As measured, unstrained CsCl (Pm-3m) has a band gap of 8.3 eV. We ran r2SCAN meta-GGA on alpha-caesium chloride [Pm-3m] (+1.5% biaxial strain in the (001) plane) and found that its theoretical lowest direct band-gap energy E_dir is 5.819 eV.
We ran DFT (PBE) on tetragonal PbZrBa2O6 [P4/mmm] (-1% uniaxial strain along [001]) and found that its theoretical lowest direct band-gap energy E_dir is 0.877 eV.
As measured, LiNbO3 (R3c) has a smallest direct gap of 3.9 eV (single crystal, 298 K, direct transition). When orthorhombic LiNbO3 (lithium metaniobate) [Amm2] is calculated with HSE06 hybrid DFT, the theoretical lowest direct band-gap energy E_dir is 4.760 eV.
When Hf3N4 (I-43d) is measured, the band gap is 2.05 eV (soft X-ray absorption and emission spectroscopy). We ran HSE06@PBE on spinel trihafnium tetranitride and found that its theoretical lowest direct band-gap energy E_dir is 2.178 eV.
When monoclinic LuLaF6 [P2/m] is calculated with HSE06@PBE (remark: doubtful: the result may have an error that comes from the set-up or the analysis), the theoretical lowest direct band-gap energy E_dir is 11.10 eV.
When CdI2-type hafnium(IV) sulfide (+2% uniaxial strain along [1-100]) is calculated with HSE06@PBE, the theoretical lowest direct band-gap energy E_dir is 2.763 eV.
When monoclinic Ge3Si3N8 [Pm] (+3% biaxial strain in the (100) plane) is calculated with HSE06@PBE, the theoretical lowest direct band-gap energy E_dir is 4.136 eV.
When rhombohedral BiAlO3 [R-3] (+2.4% biaxial strain in the (0001) plane) is calculated with r2SCAN+D4, the theoretical lowest direct band-gap energy E_dir is 3.711 eV.